Calculated properties

YAgCu in I4mm / PET-OMAD-S (machine-learned potential) / polycrystalline shear modulus in the Voigt-Reuss-Hill approximation 31.41 GPa / VRH Young's modulus 84.06 GPa / c11 105.5 GPa / c12 70.77 GPa / c13 75.28 GPa / c33 131.6 GPa
Mo2Ti3 in R-3m, +1% isotropic strain within the (0001) plane / DFT-r2SCAN / minimum optical phonon frequency ω_min at the Γ point (imaginary modes negative) 149.3 cm-1
Hf2S6Ti in P-3m1, -2% isotropic strain within the (0001) plane / r2SCAN+D3(BJ) / calculated bandgap energy 0.56 eV
Ba2Pd3Ga in Pmm2, on the lattice of Ba2Au3Ga / DFT-PBEsol (remark: without LO-TO splitting) / highest optical phonon frequency at Γ 171 cm-1
AlCNSi in P3m1, at 2 GPa / DFT-r2SCAN / calculated direct gap Eg,dir 4.902 eV
BrCs2IO8 in I-4m2 / DFT-HSE06 (remark: doubtful: the cell and its end members may not have kept one structure) / E_mix (ref. CsO4Br and CsO4I, both I41/amd) 0.996 meV per atom
H4K4S3Te in P1 / PBE0 / calculated bandgap energy 2.79 eV
Al3CoRu2 in P-3m1 / DFT-PBEsol / ρ × λ parallel to the c axis 8.145 10⁻¹⁶ Ω m²
AsLaMgO in P4/nmm / DFT (LDA) (remark: doubtful) / directional harmonic mean hole mass ⟨1/mh*⟩⁻¹ 0.429 m_0
Cd3MgSeTe3 in Pmm2, ε_[010] = +2%, uniaxial / DFT-PBEsol / E_strained − E_unstrained 1.562 meV per atom / longitudinal stress in uniaxial tension (+) or compression (−) 0.778 GPa
AsLa2O8V in I-4m2 / DFT-PBEsol / conduction-band effective mass 2.37 m_0
Pd3Rh in Pm-3m, using the Pd3Ag cell parameters / PBEsol+SOC (remark: doubtful) / Fermi velocity averaged over the Fermi surface 2.417 10⁵ m/s
inverse perovskite Ca3OSn, uniaxial strain ∥ [111]: -4.5%, transverse dimensions constant / r2SCAN0 / calculated bandgap energy 1.15 eV
PbSeSnTe in Amm2, +1% isotropic strain within the (010) plane / rev-vdW-DF2 / E_strained − E_unstrained 0.802 meV per atom / mean in-plane stress (negative in compression) 0.479 GPa
CdI2-type hafnium(IV) selenide, +2.4% [1-100]/[11-20] shear strain / r2SCANh / calculated bandgap energy 1.19 eV [experimental value: unstrained HfSe2 (P-3m1): band gap = 1.1 eV]
2H-copper aluminum dioxide / PET-OMAD-S (machine-learned potential) / mean atomic volume 9.9 Å³/atom [experimental value: volume = 9.99 Å³/atom (diffraction)]
As4Li6LuY in C2/m, +1% isotropic strain within the (100) plane / PET-OMat-S (machine-learned potential) / mean atomic volume 17.6 Å³/atom
C2NiSc in Amm2 / SevenNet-l3i5 (machine-learned potential) / minimum optical phonon frequency ω_min at the Γ point (imaginary modes negative) 183.4 cm-1
Sb2ScV2Zr in I4mm / DFT-PBEsol / B0 126 GPa
Na3Sr2CaAsSb2 in Amm2 / r2SCAN+SOC / mean atomic volume 29.4 Å³/atom
S3Se3Sn2Ti in P3m1, at 2 GPa / DFT (LDA) (remark: without LO-TO splitting) / highest optical phonon frequency at Γ 344 cm-1
MoSi2-type PdTi2, ε_[100] = -0.75%, uniaxial / DFT-PBEsol / density of states within about 0.2 eV of the Fermi energy 0.626 states/eV per atom / Fermi velocity averaged over the Fermi surface 4.105 10⁵ m/s / E_strained − E_unstrained 0.535 meV per atom / longitudinal stress in uniaxial tension (+) or compression (−) -1.161 GPa
Heusler TiCo2Al in Fm-3m, +2% uniaxial strain along [110], other dimensions held / DFT-PBEsol (remark: without LO-TO splitting) / highest optical phonon frequency at Γ 346 cm-1
A15 IrMo3 / DFT-HSE06 / minimum optical phonon frequency ω_min at the Γ point (imaginary modes negative) 79.25 cm-1
wolframite-type indium orthovanadate / DFT-r2SCAN / minimum optical phonon frequency ω_min at the Γ point (imaginary modes negative) 92.88 cm-1
Ag2CdGeSe3Te in Cm, +1.6% isotropic strain within the (010) plane / DFT-HSE06 / mean atomic volume 28.5 Å³/atom
2H graphite (carbon), ε_[1-100] = +2%, uniaxial / rVV10 / E_strained − E_unstrained 10.39 meV per atom / longitudinal stress in uniaxial tension (+) or compression (−) 19.53 GPa
AlPdYZn2 in Imm2 / PBEsol+U+SOC / density of states within about 0.2 eV of the Fermi energy 0.500 states/eV per atom
Mg3S4Sr in Cmmm / GLLB-SC / conduction-band effective mass 0.39 m_0
BaCd2S3 in Immm / DFT-r2SCAN / mean atomic volume 24.5 Å³/atom
Cd3HgS2Te2 in P3m1, using the HgZn3S2Te2 cell parameters / DFT-r2SCAN / mean nearest-neighbor separation 2.490 Å / Cd-site bond length averaged over the 4 nearest neighbours 2.542 Å
LiNi2AsP in Cmcm / DFT-HSE06 / heat of formation -0.50 eV/atom